BeSrI4 (I4_1/amd) was studied in HSE, where its computed Eg (direct) equals 4.69 eV and its computed SOC-corrected band gap equals 4.41 eV.

TaInN2 (I-42d) was studied in HSE, where its computed Eg (direct) equals 1.83 eV.

Within HSE, NH3OF4 (P1) is found to have a computed Eg (direct) of 5.19 eV.

TiO2 (C2/m) was studied in HSE, where its computed Eg (direct) equals 4.69 eV. In experiments on TiO2 (anatase, I41/amd), the smallest direct gap is 3.5 eV.

Be3SiS5 (C222_1) was studied in HSE, where its computed Eg (direct) equals 3.86 eV.

Within HSE, Al2ScLuO6 (P2_1/m) is found to have a computed Eg (direct) of 6.90 eV.

CaGaO4B (Ccc2) was studied in HSE, where its computed Eg (direct) equals 5.93 eV and its computed SOC-corrected band gap equals 5.86 eV.

Within HSE, calcite-type AlBO3 (R-3c) is found to have a computed Eg (direct) of 8.07 eV.

LiAgIn2Se4 (I-4) was studied in r²SCAN, where its computed Eg (direct) equals 1.28 eV.

Ti5Sr2O12 (Amm2) was studied in HSE, where its computed Eg (direct) equals 3.76 eV and its computed SOC-corrected band gap equals 3.25 eV.

Within HSE, CoFe2As2P4 (P2_1/c) is found to have a computed Eg (direct) of 1.11 eV.

Within HSE, ordered Mg0.2Zn0.8O (P3m1) is found to have a computed Eg (direct) of 2.73 eV. Measurements on Mg0.2Zn0.8O (alloy, Fm-3m) find a smallest direct gap of 4.73 eV (film, abstract says band gap).

Within HSE, HgI2 (P6_3/mmc) is found to have a computed Eg (direct) of 1.60 eV. In the lab, HgI2 (P42/nmc) shows a band gap of 2.13 eV (300 K).

GaGe2SbTe6 (R3) was studied in HSE, where its computed Eg (direct) equals 1.18 eV.

Within r²SCAN+rVV10, Be2MgSe3 (Cc) is found to have a computed Eg (direct) of 3.36 eV.

GaErRb2F6 (Fm-3m) was studied in HSE (remark: 4f levels left out), where its computed Eg (direct) equals 5.12 eV.

Al4AgY3Ba4O15 (P6_3mc) was studied in HSE, where its computed Eg (direct) equals 4.69 eV.

Within HSE, ordered Hf0.5Ti0.5SnO3 (R3) is found to have a computed Eg (direct) of 3.26 eV, a computed SOC-corrected band gap of 2.78 eV, a calculated density of 5.06 g/cm3 and an energy above the convex hull of competing phases of 64 meV/atom.

WTi5O13 (P-1) was studied in HSE, where its computed Eg (direct) equals 3.57 eV, its computed SOC-corrected band gap equals 3.54 eV, its calculated density equals 5.19 g/cm3 and its energy above the convex hull of competing phases equals 43 meV/atom.

Within r²SCANh, VLiO3 (R3c) is found to have a computed Eg (direct) of 3.91 eV, a calculated density of 3.76 g/cm3 and an energy above the convex hull of competing phases of 33 meV/atom. Measurements on VLiO3 (C2/c) find a band gap of 3.1 eV (powder, 295 K, diffuse reflectance) and a density of 3.005 g/cm³ (single crystal, Archimedes).

Sn12Ga3K3Ge8 (Pm-3n) was studied in HSE, where its computed Eg (direct) equals 1.50 eV.

Within HSE, CsBC5 (P-6m2) is found to have a computed Eg (direct) of 0.86 eV, a calculated density of 3.38 g/cm3 and an energy above the convex hull of competing phases of 43 meV/atom.

Within HSE, AlGaRu (Fdd2) is found to have a computed Eg (direct) of 1.61 eV.

TaTh2AlSrO9 (P2_1) was studied in HSE, where its computed Eg (direct) equals 5.57 eV.